Computed values

According to MACE-MPA-0 (machine-learned potential), Hf2SnGeO8 (space group Cmmm, no. 65) (-0.5% biaxial strain in the (001) plane) has an average volume per atom of 12 Å³/atom.

At the AM05 level, hexagonal-diamond germanium (space group P63/mmc, no. 194) shows a polycrystalline shear modulus in the Voigt-Reuss-Hill approximation of 49.26 GPa, a modulus of elasticity (Hill average) of 119.5 GPa, an elastic stiffness constant C11 of 136.9 GPa, an elastic stiffness constant C12 of 35.81 GPa, an elastic stiffness constant C13 of 30.14 GPa and an elastic stiffness constant C33 of 158.0 GPa. As measured, Ge (Fd-3m) has a shear modulus of 54.8 GPa and a Young's modulus of 130 GPa.

According to RPBE, CSi2N4 (space group P21/m, no. 11) (+1% uniaxial strain along [010]) has a calculated minimum direct band gap of 2.296 eV.

According to DFT (PBEsol), LaYPt4Ge4 (space group P4mm, no. 99) has an average volume per atom of 19 Å³/atom.

At the PET-MAD-S 1.6+D3(BJ) (machine-learned potential) level, hexagonal gallium(II) sulfide (-1.5% biaxial strain in the (0001) plane) (remark: without LO-TO splitting) shows a top zone-centre optical mode of 375 1/cm. As measured, unstrained GaS (layered hexagonal, P63/mmc) has a highest zone-centre phonon of 359 cm⁻¹ (Raman spectroscopy).

According to DFT (PBEsol), Ir5CoAl6 (space group Cmmm, no. 65) (remark: doubtful: it includes the strain energy of another functional's geometry) has an E_form of -0.9 eV per atom.

According to DFT (PBE), Y3Sc2AlN6 (space group P3m1, no. 156) has an average volume per atom of 13 Å³/atom.

At the DFT (PBE) level, NaLuO2 (space group R-3m, no. 166) (remark: doubtful) shows a harmonic average of the effective mass of holes over crystal directions of 0.969 m₀.

According to DFT (r2SCAN), CsCl-type CaHg (space group Pm-3m, no. 221) has an E_form of -0.6 eV per atom. In the lab, CaHg (Pm-3m) shows a formation enthalpy of -114 kJ/mol, or -0.589 eV/atom (298 K, Knudsen effusion mass spectrometry).

According to DFT (PBEsol), HfSnGe2O8 (space group I-4, no. 82) (-0.8% uniaxial strain along [001]) has a mean lateral strain ε_lat of 0.187 %.

At the DFT (PBE) level, PbCdSSe (space group P3m1, no. 156) (+1% uniaxial strain along [11-20], other dimensions held) shows a harmonic average of the effective mass of holes over crystal directions of 0.502 m₀, a strain energy per atom of 0.509 meV per atom and a uniaxial stress (+ tensile, − compressive) of 0.775 GPa.

According to revPBE, In3GaAl2N6 (space group Cm) (-3% uniaxial strain along [100], other dimensions held) has a calculated E_g of 0.8 eV.

According to DFT (PBEsol), Cu2FCl (space group P4/mmm, no. 123) has an average volume per atom of 13 Å³/atom.

At the HSE06@PBE level, W3MoS2Se6 (space group P3m1, no. 156) (-0.8% biaxial strain in the (0001) plane) shows a calculated minimum direct band gap of 1.415 eV.

According to MACE-MPA-0 (machine-learned potential), Ge6SSe2Te3 (space group C2, no. 5) (-1% biaxial strain in the (001) plane) has a strain energy per atom of 0.686 meV per atom and a mean biaxial stress (tension positive) of -0.435 GPa.

At the DFT (PBE) level, ordered Al0.5Ga0.5As (space group P3m1, no. 156) (on the lattice of AlGaP2) shows a mean nearest-neighbour distance of 2.383 Å and a mean As-site bond distance (CN = 4) of 2.384 Å.